Calculated properties

PBEsol predicts that orthorhombic TiHf2Zr3Ge2Si in Amm2 has a V/N of 18.6 Å³ per atom.

SevenNet-l3i5 (machine-learned potential) predicts that monoclinic Mg2Hg4SeTe5 in Cm has an arithmetic mean of the Voigt and Reuss shear moduli of 11.75 GPa, a Hill-averaged Young's modulus of 31.62 GPa, a maximum phonon frequency at Γ (simulation cell) of 232.9 1/cm, a Poisson's ratio νH in the Hill approximation of 0.345, a polycrystalline longitudinal sound velocity of 2.837 km s⁻¹ and an isotropic aggregate VS of 1.381 km s⁻¹.

PBEsol predicts that orthorhombic zinc zirconium oxide (Zn2ZrO4) in Imma has a lowest zone-centre optic mode frequency (negative when imaginary) of 39.33 1/cm, an average high-frequency dielectric constant of 4.721 and a long-wavelength refractive index n∞ averaged over polarisation directions of 2.173.

r2SCAN predicts that cubic Au-Ni-In compound AuNiIn in F-43m (on the lattice of AuAgIn) has an average DOS within approximately ±0.2 eV of the Fermi level of 0.897 states/eV per atom, an average electron speed at the Fermi level of 4.597 10⁵ m/s and a largest atomic spin magnetic moment of 0.431 μ_B.

r2SCAN predicts that monoclinic Ge6S2Te3Se in Cm (remark: doubtful: it relaxed to a cell whose proportions differ from the given one's by over 8%) has a V/N of 25.4 Å³ per atom.

rMS-RPBEl gives L12 Ir3Ta (at 8 GPa) an average DOS within approximately ±0.2 eV of the Fermi level of 0.330 states/eV per atom and an average electron speed at the Fermi level of 6.499 10⁵ m/s.

r2SCAN+D3(BJ) gives SrSbAs2 in C2/m a V/N of 27.9 Å³ per atom.

r2SCAN predicts that tetragonal Au-Ag-Zn compound Au2AgZn in P4/mmm (remark: without LO-TO splitting) has a maximum zone-center phonon frequency (no LO-TO splitting) of 170 1/cm.

HSE06 gives HfGeS2 in R-3m a lowest zone-centre optic mode frequency (negative when imaginary) of 45.95 1/cm.

LDA gives PbGe in Imm2 an average DOS within approximately ±0.2 eV of the Fermi level of 0.246 states/eV per atom.

PBEsol gives tetragonal MgNaBN2 in I-4m2 (remark: without LO-TO splitting) a maximum zone-center phonon frequency (no LO-TO splitting) of 1682 1/cm.

PBEsol predicts that rhombohedral TiW2Si2C5 in R3m has a lowest zone-centre optic mode frequency (negative when imaginary) of 45.83 1/cm.

HSE06 predicts that hexagonal lanthanum lithium copper silicide (La2LiCuSi2) in P-6m2 has an average DOS within approximately ±0.2 eV of the Fermi level of 0.132 states/eV per atom, an arithmetic mean of the Voigt and Reuss shear moduli of 49.80 GPa, a Hill-averaged Young's modulus of 120.9 GPa, a c11 of 148.1 GPa, a c12 of 34.15 GPa and a c13 of 42.78 GPa.

CHGNet 0.3.0+D3(BJ) (machine-learned potential) gives cubic calcium metasilicate perovskite in Pm-3m (+3% biaxial strain in the (110) plane) a V/N of 9.6 Å³ per atom. As measured, unstrained CaSiO3 (P-1) has a volume of 13.36 Å³/atom (diffraction).

vdW-DF3-opt1 gives tetragonal barium scandium antimonide (BaScSb) in P4/nmm a V/N of 31.7 Å³ per atom.

PBEsol gives monoclinic hafnium zirconium chromium nitride (HfZrCrN3) in C2 a V/N of 10.7 Å³ per atom.